DFT results

DFT-r2SCAN predicts that B20 CoGe [P213] (at 6 GPa) has a lowest optical phonon at the zone centre (negative if imaginary) of 148.0 cm⁻¹.
DFT-PBEsol predicts that wurtzite GaP [P63mc] (-0.8% uniaxial strain along [0001]) has a volume of 20.0 Å³/atom. Measurements on unstrained GaP (F-43m) find a volume of 20.24 Å³/atom (diffraction).
PET-OMAD-S (machine-learned potential) gives HfCu [R-3m] an elastic Debye temperature of 206.6 K.
DFT-PBE gives HFeSe2 [No. 58] (+2% biaxial strain in the (001) plane, other dimensions held) (remark: doubtful) a density of states within about 0.2 eV of the Fermi level of 0.547 states/eV per atom and a spin polarisation near the Fermi level of -24.12 %.
PBE+U gives Ga2Co2SiO8 [No. 12] a lattice constant a of 11.94 Å, a lattice constant b of 2.936 Å, a lattice constant c of 9.286 Å and a β of the conventional cell of 126.1 °.
DFT (LDA) predicts that Nb3V3Sn2 [R32] (+1.6% biaxial strain in the (0001) plane) has a volume of 16.4 Å³/atom.
PBE+rVV10L gives ZrGeO4 [I41/a] a calculated smallest direct gap of 4.083 eV.
DFT-PBEsol predicts that VWSe3Te [No. 156] has a net moment of 0.14 μB/atom.
DFT-PBEsol gives In4GaAlP6 [P3m1] a hole mass (harmonic mean over directions) of 0.211 m_e.
DFT-PBEsol gives PbCaF4 [No. 166] (-1% biaxial strain in the (0001) plane) a lowest optical phonon at the zone centre (negative if imaginary) of 88.89 cm⁻¹, a mean electronic relative permittivity of 2.906, a long-wavelength refractive index (mean over directions) of 1.705 and a birefringence (extraordinary less ordinary index) of -0.012.
DFT-PBEsol predicts that Be2Cr [Fd-3m] (at 9 GPa) has a calculated band gap of 0.00 eV.
DFT (LDA) predicts that PtSnS2Se2 [No. 6] (remark: doubtful: it includes the strain energy of another functional's geometry) has an energy of formation of -0.46 eV/atom.
DFT-PBE gives a free-standing 2D crystal of tantalum disulphide (+0.8% biaxial strain in its plane) (remark: without LO-TO splitting) a top optical phonon of 383 cm-1.
PW91 gives Ni5Ir3 [No. 35] a density of states within about 0.2 eV of the Fermi level of 1.591 states/eV per atom.
DFT-PBEsol predicts that NiGeSTe [No. 160] (on the lattice of SnGeSTe) has a mean distance to the nearest neighbour of 2.519 Å and a mean distance from the Ni site to its 3 nearest neighbours of 2.485 Å.
DFT-PBE gives yttrium platinum antimonide [No. 216] (-2% biaxial strain in the (001) plane) a lowest optical phonon at the zone centre (negative if imaginary) of 126.4 cm⁻¹.